FeNi5 [P-3m1, #164], +2.4% strain along [0001], no Poisson relaxation
functional: GGA-PBE
electronic DOS in a window of about ±0.2 eV centered on the Fermi energy: 1.390 states/eV per atom
DOS spin polarization near EF: -74.78 %
max. atomic spin moment ms: 2.560 μ_B
E_strained − E_unstrained: 6.449 meV atom⁻¹
uniaxial stress (tension positive): 8.011 GPa

Ge6Sn2Se7Te [Pm], -1.5% biaxial strain in the (001) plane
functional: r²SCAN
E_strained − E_unstrained: 2.917 meV atom⁻¹
average in-plane stress (tensile positive): -1.149 GPa

Sc2In [P6_3/mmc, #194], -2.4% (10-10) biaxial strain
functional: WC
calculated bandgap energy: 0.00 eV

Bi2TaS3 [P-3m1], at 1 GPa
functional: GGA-PBE
remark: doubtful
density of states at the Fermi level: 0.627 states/eV per atom

diamond cubic silicon
functional: MACE-MPA-0 (machine-learned potential)
VRH shear modulus G: 49.19 GPa
modulus of elasticity (Hill average): 124.0 GPa
single-crystal elastic constant C11: 127.3 GPa
single-crystal elastic constant C12: 65.87 GPa
single-crystal elastic constant C44: 67.41 GPa
Voigt-Reuss-Hill Poisson ratio ν_VRH: 0.261
measured: shear modulus = 65 GPa (single crystal, approximate), Young's modulus = 163 GPa, C11 = 165.7 GPa (single crystal, 298 K, adiabatic), C12 = 65.23 GPa (diamond cubic, single crystal), C44 = 79.6 GPa (cubic, single crystal, 298 K), Poisson's ratio = 0.28 (cubic)

In3PAsSb [Cm]
functional: SevenNet-0 (machine-learned potential)
volume per atom: 30.6 Å³/atom

Eu2Ni12SiP6 [P-6, #174]
functional: PBE+U
net magnetic moment μ: 0.00 μ_B/atom

orthorhombic magnesium germanium nitride [Pna2_1, #33]
functional: PET-OMat-S (machine-learned potential)
formation enthalpy: -0.63 eV atom⁻¹

VSnSe4 [P-3m1, #164]
functional: PBE+D3(BJ)
formation enthalpy: -0.44 eV atom⁻¹

ordered CuIn0.5Ga0.5O2 [P-3m1, #164]
functional: GGA-PBE
remark: doubtful: it includes the strain energy of another functional's geometry
formation enthalpy: -1.13 eV atom⁻¹

Ta2WC3 [C2/m], -1.2% uniaxial strain along [010]
functional: GGA-PBEsol
electronic DOS in a window of about ±0.4 eV centered on the Fermi energy: 0.360 states/eV per atom
uniaxial stress (tension positive): -5.481 GPa

ordered MoS0.25Se0.25Te1.5 [P3m1, #156]
functional: LDA
remark: doubtful: it includes the strain energy of another functional's geometry
formation enthalpy: -0.36 eV atom⁻¹

TaSbO5 [C2/m, #12]
functional: GGA-PBEsol
calculated Eg (direct): 1.812 eV

ordered Si2.75Ge0.25N4 [P1, #1], +2% strain along [001], no Poisson relaxation
functional: GFN1-xTB (tight binding)
calculated Eg (direct): 4.001 eV

Na2InSn [P6_3/mmc, #194]
functional: GGA-PBE
formation enthalpy: -0.14 eV atom⁻¹

hexagonal iron(II) selenide [P6_3/mmc, #194], +1.5% (0001) biaxial strain
functional: revTPSS
electronic DOS in a window of about ±0.2 eV centered on the Fermi energy: 0.956 states/eV per atom
avg. Fermi velocity vF: 3.277 10⁵ m/s
DOS spin polarization near EF: -41.15 %
max. atomic spin moment ms: 2.524 μ_B

Ba3SrNb2O9 [P-3m1, #164]
functional: vdW-DF-cx
calculated bandgap energy: 2.95 eV

lithium metatitanate [Immm, #71], [001]–[100] shear strain: +1.12%
functional: GGA-PBEsol
E_strained − E_unstrained: 0.139 meV atom⁻¹
shear stress component: 0.455 GPa

ordered InP0.5As0.5 [Cm, #8], +2% [100] uniaxial strain
functional: GGA-PBE
volume per atom: 28.3 Å³/atom

ThCr2Si2-type BaNi2As2, -1.2% [110] uniaxial strain
functional: GGA-PBEsol
volume per atom: 19.3 Å³/atom

diamond-cubic germanium [Fd-3m, #227]
functional: CHGNet 0.3.0 (machine-learned potential)
remark: without LO-TO splitting
ω_max(Γ): 157 cm^-1
measured: highest zone-centre phonon = 300.5 cm⁻¹ (diamond cubic, 300 K, micro-Raman spectroscopy)

HfTaC2 [P-4m2, #115], +2% (100) biaxial strain
functional: GGA-PBEsol
unit-cell parameter c: 5.013 angstrom
calculated density: 10.67 g/cm3
mean NN distance: 2.107 angstrom
shortest Ta–neighbor distance in the first coordination shell: 2.079 angstrom
longest Ta bond length in the first coordination shell: 2.098 angstrom
out-of-plane strain ε⊥ for the (100) orientation: -1.729 %
measured: unstrained Ta0.5Hf0.5C (alloy, rock salt, Fm-3m): density = 13.6 g/cm³ (X-ray diffraction)

matlockite-type calcium hydride bromide
functional: PBE+D3
volume per atom: 19.6 Å³/atom
measured: volume = 19.62 Å³/atom (diffraction)

Sr2PbMgNb2O9 [P-3m1, #164]
functional: HSE06@PBE
calculated Eg (direct): 4.857 eV

Pt2Si3 [P63/mmc], +1% uniaxial strain along [1-100]
functional: PET-OMat-S (machine-learned potential)
volume per atom: 16.3 Å³/atom

Mg2Co11In7 [P2/m, #10]
functional: GGA-PBE
formation enthalpy: 0.13 eV atom⁻¹

zirconium(IV) sulfide [Fm-3m, #225]
functional: rev-vdW-DF2
remark: without LO-TO splitting
ω_max(Γ): 265 cm^-1
measured: ZrS2 (1T trigonal (phase I), P-3m1): highest zone-centre phonon = 332.7 cm⁻¹ (powder, Raman scattering)

TiO2 [P42/nmc], at 8 GPa
functional: GFN1-xTB (tight binding)
remark: doubtful: it relaxed to a cell whose proportions differ from the given one's by over 8%
electron effective mass m*: 2.74 mₑ
measured: TiO2 (anatase, I41/amd) at ambient pressure: electron mass = 1 m_e (smallest effective mass, slightly oxygen-deficient)

CdAu2Sn [F-43m]
functional: GGA-PBEsol
calculated density: 12.99 g/cm3
mean NN distance: 2.960 angstrom
lattice constant a: 6.836 angstrom
mean distance between the gold site and the 8 closest atoms: 2.960 angstrom

ordered Sn0.5Si0.5O2 [P2, #3], -1% (001) biaxial strain
functional: GGA-PBEsol
E_strained − E_unstrained: 0.719 meV atom⁻¹
average in-plane stress (tensile positive): -0.469 GPa

SnGeO2, sheet, +1.2% uniaxial strain along a shortest lattice vector
functional: HSEsol
calculated bandgap energy: 3.80 eV

Zr4CN3 [Pmmm, #47]
functional: GGA-PBEsol
volume per atom: 12.0 Å³/atom